First-principles data

- scandia (Sc2O3) in #61, (100) biaxial strain, ε = +2.4%: PET-OMAD-S (machine-learned potential) volume per atom 11.6 A^3/atom [experiment: unstrained Sc2O3 (Ia-3): volume 11.80 Å³/atom (diffraction)]
- Ti3In5 in #47: PET-OMat-S (machine-learned potential) volume per atom 20.4 A^3/atom
- ZrTiN2 in C2, -1.5% biaxial strain in the (010) plane: r2SCAN meta-GGA a 10.69 Å, unit cell dimension b 6.344 Å, c lattice constant 5.329 Å, crystallographic density Dx 6.515 g/cm^3, mean distance to the closest neighbouring atom 2.142 Å, d_min(Ti–first shell) 2.108 Å
- CoNiAu2Sn8 in #69: r2SCAN meta-GGA a 8.985 Å, unit cell dimension b 9.042 Å, c lattice constant 13.25 Å, crystallographic density Dx 9.017 g/cm^3, mean distance to the closest neighbouring atom 2.743 Å
- Al5GaN5As in P1: GGA-PBEsol E_form -0.94 eV per atom
- Fe3Sn in P63/mmc, -0.5% biaxial strain in the (10-10) plane: HSEsol D(E) averaged from about 0.2 eV below to about 0.2 eV above EF 0.309 states/eV per atom, spin polarization near the Fermi level -20.75 %, maximum local spin moment 3.011 Bohr magnetons [experiment: unstrained Fe3Sn (P63/mmc): ordered moment 2.2 μB (for Fe, saturation magnetisation)]
- Pt3Pb3Se5Te in P3m1: r2SCAN meta-GGA crystallographic density Dx 9.890 g/cm^3, mean distance to the closest neighbouring atom 2.750 Å, a 3.827 Å, c lattice constant 22.89 Å, mean distance d_avg of the 6 nearest atoms from the Pt site 2.617 Å
- Mg6WO8 in #225: GGA-PBEsol calculated bandgap 0.00 eV
- BeOsSi in I4mm: RPA@r2SCAN E_form -0.47 eV per atom
- magnesium sulphide (MgS) in #156: GGA-PBEsol E_form -1.42 eV per atom [experiment: MgS (Fm-3m): formation enthalpy -346 kJ/mol, or -1.793 eV/atom (298.15 K)]
- Ni6CuAu in #10: N12 E_form 0.08 eV per atom
- Cs2SnPbSe6 in #1, (001) biaxial strain, ε = -2%: GGA-PBEsol E(ε) − E(0) 1.737 meV atom⁻¹, average in-plane stress (tensile positive) -0.374 GPa
- VNi in #51: MS-B86bl D(E) averaged from about 0.4 eV below to about 0.4 eV above EF 0.926 states/eV per atom
- CsCoS2 in #160: PBEsol+SOC (remark: doubtful) electron band mass 0.55 m_0
- V3Ir2 in #123: r2SCAN meta-GGA E_form -0.46 eV per atom
- alpha-silver gallium oxide in #166: HSE06 hybrid DFT volume per atom 12.1 A^3/atom [experiment: AgGaO2 (Pna21): volume 13.59 Å³/atom (293 K, diffraction)]
- calcium metavanadate (CaV2O6) in #12, (001) biaxial strain, ε = +2.4%: r2SCAN meta-GGA calculated bandgap 3.10 eV
- Nb5Se4 in #87, [001]–[100] shear strain: +0.75%: HSE06 hybrid DFT calculated bandgap 0.00 eV [experiment: unstrained Nb5Se4 (I4/m): band gap 0 eV (a metal, no gap)]
- ScAuGa in #189: HSE06 hybrid DFT E_form -0.81 eV per atom
- C3H9ClSi in #11, under biaxial strain of +3% in the (100) plane, other dimensions fixed: HSE12s calculated bandgap 7.21 eV
- gamma''-NbNi3, (001) biaxial strain, ε = +0.75%: AM05 D(E) averaged from about 0.2 eV below to about 0.2 eV above EF 0.430 states/eV per atom, Fermi-surface average of vF 3.956 10⁵ m/s
- Cd3SiS2F6 in P-3m1: SevenNet-l3i5+D3(BJ) (machine-learned potential) lowest q = 0 optical phonon frequency ν_opt (minus sign if imaginary) -88.23 1/cm
- Ti3Pt2NiSi3 in #8: SCAN+rVV10 (remark: doubtful: it includes the strain energy of another functional's geometry) E_form -1.08 eV per atom
- aluminum nitride (AlN), [11-20]–[1-100] shear strain: +3.38%: HLE17 direction-averaged hole mass mh (harmonic mean) 0.762 m_0